First-principles data

formula  space group  case  theory  remark  result  expt.
monoclinic Mg5Cd2O7  C2/m  (001) in-plane biaxial strain of -2%  PET-OMat-S (machine-learned potential)  -  volume 10.7 Å³ per atom  -
Mn2SeTe  P-6m2  +1.2% biaxial strain in the (0001) plane  PBE  -  net magnetic moment 0.00 μB per atom  -
monoclinic YInAlN3  P2_1  -  PBE  -  mean electron effective mass 0.39 electron masses  -
orthorhombic RuCuGa4  Pmmm  -  r²SCAN  -  density of states within about 0.2 eV of the Fermi level 0.328 states/eV per atom  -
Hf2ZrTiN4  Cmmm  +5.4% shear strain between [001] and [010]  PBE  -  calculated band gap 0.00 eV  -
Pt  -  -  PBE  -  bulk modulus 249 GPa  bulk modulus = 278.3 GPa (298 K, isothermal)
ZrTiGe2Si2  F222  -1.5% biaxial strain in the (001) plane  PBE  -  volume 16.0 Å³ per atom  -
tetragonal MoTi3NbN5  I4mm  -  LDA  -  calculated band gap 0.00 eV  -
rhombohedral NaGeI3  R3m  -  HSE06@PBE  -  calculated band gap 1.46 eV  -
orthorhombic RbThCuS3  Cmcm  -  r²SCAN  -  volume 26.4 Å³ per atom  -
wurtzite InSb  P6_3mc  (0001) in-plane biaxial strain of -1%  AM05  without LO-TO splitting  highest zone-center phonon frequency 182 cm⁻¹  unstrained InSb (zincblende, F-43m): highest zone-centre phonon = 179.6 cm⁻¹ (300 K, polarized micro-Raman)
orthorhombic InAl6Sb5As2  Imm2  -  PET-MAD-S 1.6 (machine-learned potential)  -  formation energy -0.32 eV per atom  -
trigonal Fe3Co2Mn  P-3m1  (0001) in-plane biaxial strain of +0.5%  MEAM (force field)  -  energy relative to the unstrained cell 0.752 meV/atom; mean in-plane stress, positive in tension 2.037 GPa  -
LuAuSn  F-43m  at 3 GPa  r²SCAN  -  lowest optical phonon at the zone centre (negative if imaginary) 139.5 cm⁻¹  -
orthorhombic In2CrO3  Pnma  -  r²SCAN  -  net magnetic moment 0.50 μB per atom  -
Sb4SeTe5  -  atomically thin sheet  PBE  -  ionization potential 4.97 eV  -